1. InAlO3 (R32): PBEsol calculated energy band gap 2.47 eV
2. Cs2LiLaI6 (Fm-3m): SevenNet-0 (machine-learned potential) modulus of rigidity (Hill average) 5.18 GPa, E_VRH 13.70 GPa, elastic stiffness c11 19.93 GPa, elastic stiffness c12 9.38 GPa, elastic stiffness c44 5.12 GPa, Poisson's ratio (Hill) 0.323
3. ZrFe6Ge6 (P6/mmm), +2.4% biaxial strain parallel to (11-20): LDA calculated energy band gap 0.00 eV
4. CoSb2 (Pnnm), -3% biaxial strain in the (010) plane: MACE-MPA-0 (machine-learned potential) strain-induced change in total energy 21.96 meV/atom, average in-plane stress (tensile positive) -5.845 GPa
5. BaCaNb2O6 (P4/mmm): PET-MAD-S 1.6 (machine-learned potential) volume 13.3 Å^3/atom
6. PtPdNi2Si4 (Pm), +1.6% biaxial strain parallel to (010): PBEsol volume 13.4 Å^3/atom
7. hexagonal lithium antimonide: GLLB-SC hole eff. mass (directional harmonic avg.) 0.488 m₀
8. CaTi2O4 (Cmcm), -0.8% uniaxial strain along [010]: PBE volume 10.9 Å^3/atom [experimental value: unstrained CaTi2O4 (Cmcm): volume 10.87 Å³/atom (diffraction)]
9. SiO2 (Fddd), +3.6% uniaxial strain along [001]: SevenNet-l3i5 (machine-learned potential) volume 14.1 Å^3/atom [experimental value: unstrained SiO2 (P3221): volume 12.55 Å³/atom (diffraction)]
10. Co2PF (R-3m): PBE DOS near EF (about ±0.2 eV) 0.703 states/eV per atom, Fermi-surface average of vF 2.676 10⁵ m/s
11. Pb2SeSO6 (Pm), -1% biaxial strain in the (010) plane: PBEsol unit-cell parameter a 4.456 Å, length of lattice vector b 5.443 Å, unit-cell parameter c 6.375 Å, mass per unit volume 6.958 g cm⁻³, average nearest-neighbor distance ⟨dNN⟩ 1.811 Å, shortest Pb nearest-neighbour distance 2.530 Å
12. Ca2NbSnO6 (I4/m), at 7.5 GPa: r2SCAN volume change -4.445 %
13. hexagonal zinc sulfide, -1.2% biaxial strain parallel to (0001): PBE static dielectric constant ε0 9.0 [experimental value: unstrained ZnS (zincblende, F-43m): static permittivity 7.9 (at 400 MHz)]
14. ZrSn3S8, 2D form, isotropic in-plane strain of +1.2%: PBE electron effective mass 0.37 m₀
15. zinc-blende aluminum phosphide: GFN1-xTB (tight binding) modulus of rigidity (Hill average) 37.87 GPa, E_VRH 96.23 GPa, elastic stiffness c11 103.2 GPa, elastic stiffness c12 53.20 GPa, elastic stiffness c44 50.04 GPa, Poisson's ratio (Hill) 0.270
16. TaMo3N4 (P2/m), +2.25% uniaxial strain along [001]: r2SCAN DOS near EF (about ±0.2 eV) 0.486 states/eV per atom, strain-induced change in total energy 10.74 meV/atom, uniaxial stress (tension positive) 14.83 GPa
17. RuFe3C4 (R3): PET-OMat-S (machine-learned potential) modulus of rigidity (Hill average) 116.0 GPa, E_VRH 291.8 GPa, elastic stiffness c11 388.6 GPa, elastic stiffness c12 117.1 GPa, elastic stiffness c13 77.98 GPa, elastic stiffness c33 481.9 GPa
18. TaMo5N6 (C2/m): PBEsol DOS near EF (about ±0.4 eV) 0.412 states/eV per atom
19. Ta2SiGe (Pmm2): PBEsol volume 16.1 Å^3/atom
20. Sn3Si2C3 (P3m1): PBE volume 17.6 Å^3/atom
21. CaZnCl4, 2D form, isotropic in-plane strain of +0.75%: r2SCAN calculated min. direct gap 4.825 eV
22. Re2FeCu (Pmm2), under uniaxial strain of -3.6% in the [001] direction, other dimensions fixed: PBE magnetization M 0.33 μB per atom
23. Cd5S2Se2Te (R3m): PBE volume 29.6 Å^3/atom
24. BAlAsSb (P3m1): PBEsol lowest optical-branch frequency at the BZ center (negative for an imaginary mode) 52.59 cm^-1